{"compound": "CdIn2Se4", "space_group": "I-42m", "method": "GGA-PBE", "formation energy [eV/atom]": -0.59}
{"compound": "alpha-Zn3P2", "space_group": "P42/nmc", "system": "+0.8% uniaxial strain along [100]", "method": "GGA-PBE", "remark": "doubtful: the gap is so narrow that the bands may be inverted", "hole mass (harmonic mean over directions) [m_e]": 0.194}
{"compound": "SnGeGaSb3Te8", "space_group": "Pm", "system": "[010] axis strained uniaxially by -2.4%", "method": "PBE+D3(BJ)", "volume [Å³/atom]": 28.7}
{"compound": "ZnSiO3", "space_group": "Ibam", "method": "GGA-PBE", "longest distance from Si to its first shell of neighbours [Å]": 1.641}
{"compound": "InGaAl2O6", "space_group": "R3", "method": "SevenNet-l3i5 (machine-learned potential)", "formation energy [eV/atom]": -2.30}
{"compound": "Al4PAs3", "space_group": "Amm2", "method": "r2SCAN+rVV10", "remark": "without LO-TO splitting", "highest zone-center phonon frequency [cm-1]": 408}
{"compound": "V2NbN3", "space_group": "P-6", "system": "+0.75% (0001) biaxial strain", "method": "r²SCAN", "strain normal to the (0001) plane [%]": -0.311}
{"compound": "In3As2Sb", "space_group": "I-4m2", "method": "PBE+D4", "remark": "doubtful", "shear modulus (Hill average) [GPa]": 21.78, "Young's modulus (Hill average) [GPa]": 56.96, "elastic constant C11 [GPa]": 83.08, "elastic constant C12 [GPa]": 26.08, "elastic constant C13 [GPa]": 39.44, "elastic constant C33 [GPa]": 68.44}
{"compound": "CdZn2O3", "space_group": "Cm", "system": "+1.2% (001) biaxial strain", "method": "GGA-PBEsol", "volume [Å³/atom]": 13.4}
{"compound": "ordered Mg0.25Zn0.75O", "space_group": "Amm2", "system": "[010] axis strained uniaxially by -3.6%", "method": "GGA-PBEsol", "remark": "without LO-TO splitting", "highest zone-center phonon frequency [cm-1]": 553}
{"compound": "TiHfO4", "space_group": "Cmmm", "system": "+0.8% biaxial strain in the (001) plane", "method": "DFT-LDA", "volume [Å³/atom]": 11.2}
{"compound": "SnCoPF", "space_group": "P4/mmm", "method": "GGA-PBEsol", "remark": "without LO-TO splitting", "highest zone-center phonon frequency [cm-1]": 364}
{"compound": "ScCo6As4", "space_group": "P-6m2", "method": "GGA-PBE", "lattice constant a [Å]": 6.791, "lattice constant c [Å]": 3.590}
{"compound": "NaPb3", "space_group": "P4/mmm", "system": "-2.25% (110) biaxial strain", "method": "GGA-PBEsol", "volume [Å³/atom]": 28.0, "experimental value": "unstrained NaPb3 (Pm-3m): volume 28.93 Å³/atom (diffraction)"}
{"compound": "β-Sn", "space_group": "I41/amd", "method": "GFN1-xTB (tight binding)", "lowest optical phonon at the zone centre (negative if imaginary) [cm⁻¹]": -53.80}
{"compound": "Fe6PtGe", "space_group": "P4/mmm", "system": "[001] axis strained uniaxially by -2.4%", "method": "revPBE", "calculated band gap [eV]": 0.00}
{"compound": "VPd15Ga2Al2", "space_group": "P4/mmm", "method": "GGA-PBE", "largest spin moment on one atom [μB]": 0.000}
{"compound": "ordered Ag3P0.5As0.5", "space_group": "P4/mmm", "method": "GGA-PBEsol", "formation energy [eV/atom]": 0.11}
{"compound": "In3Te2S", "space_group": "P-3m1", "system": "-0.75% (0001) biaxial strain", "method": "r²SCAN", "density of states within about 0.2 eV of the Fermi level [states/eV per atom]": 0.407, "energy relative to the unstrained cell [meV/atom]": 0.628, "mean in-plane stress, positive in tension [GPa]": -0.508}
{"compound": "tetragonal BaTiO3", "space_group": "P4mm", "method": "GGA-PBE", "calculated smallest direct gap [eV]": 2.232, "experimental value": "smallest direct gap 3.13 eV (tetragonal, single crystal, 298 K, from k^2 extrapolation, optical absorption edge)"}
{"compound": "NbSbO5", "space_group": "Cc", "method": "GGA-PBE", "remark": "doubtful", "hole mass (harmonic mean over directions) [m_e]": 3.479}
{"compound": "InGa3O6", "space_group": "R3", "method": "GGA-PBEsol", "mean electron effective mass [m_e]": 0.20}
{"compound": "CsInCl2", "space_group": "Cmcm", "method": "GGA-PBE", "longest distance from Cl to its first shell of neighbours [Å]": 3.566}
{"compound": "GaVCSn", "space_group": "P3m1", "method": "revPBE", "remark": "doubtful: it includes the strain energy of another functional's geometry", "formation energy [eV/atom]": 0.47}
{"compound": "Zr4PtZn", "space_group": "C2/m", "system": "+1% (001) biaxial strain", "method": "MACE-MPA-0 (machine-learned potential)", "volume [Å³/atom]": 20.4}
{"compound": "orthorhombic PbHfO3", "space_group": "Pbam", "system": "[010] axis strained uniaxially by +0.5%", "method": "HSE06@PBE", "calculated band gap [eV]": 3.73, "experimental value": "unstrained PbHfO3 (perovskite, Pbam): band gap 3.4 eV (optical measurement)"}
{"compound": "SnGaSbTe4", "system": "sheet", "method": "GGA-PBE", "remark": "doubtful: the k-points may have missed a band edge, or a crossing of bands", "ionization energy [eV]": 4.78}
{"compound": "Zn6SSe5", "space_group": "R3", "method": "GGA-PBEsol", "lowest optical phonon at the zone centre (negative if imaginary) [cm⁻¹]": 53.75, "mean electronic relative permittivity": 7.056, "long-wavelength refractive index (mean over directions)": 2.656}
{"compound": "Sr2FeO3Cl", "space_group": "P4/nmm", "system": "+3% axial strain along [110] at fixed cross-section", "method": "PET-OMat-S (machine-learned potential)", "energy relative to the unstrained cell [meV/atom]": 7.543, "uniaxial stress, positive in tension [GPa]": 4.768}
{"compound": "L10 FePd", "space_group": "P4/mmm", "method": "MACE-MPA-0 (machine-learned potential)", "volume [Å³/atom]": 14.0}
{"compound": "TaWMoP3", "space_group": "Cm", "system": "(100)-plane biaxial strain: -3%, cell clamped out of plane", "method": "GGA-PBE", "calculated band gap [eV]": 0.00}
{"compound": "rock-salt VC", "space_group": "Fm-3m", "method": "GGA-PBEsol", "density of states within about 0.2 eV of the Fermi level [states/eV per atom]": 0.550, "mean Fermi velocity [10⁵ m/s]": 4.765, "shear modulus (Hill average) [GPa]": 229.1, "Young's modulus (Hill average) [GPa]": 558.5, "elastic constant C11 [GPa]": 709.8, "elastic constant C12 [GPa]": 142.3, "experimental value": "shear modulus 159 GPa, Young's modulus 430 GPa (cubic)"}